Sr2ZnSi2O7 (P-421m): calculated and measured properties

Lattice constant a: calculated: HSE06 8.018 Å | measured: 7.956 Å (single crystal, single-crystal X-ray diffraction)